(N2H6)2(N2H5)2(P6O18) (P-1): calculated and measured properties

Volume
- measured: 9.58 Å³/atom (diffraction)
- calculated, r²SCAN+rVV10: 9.35 Å³/atom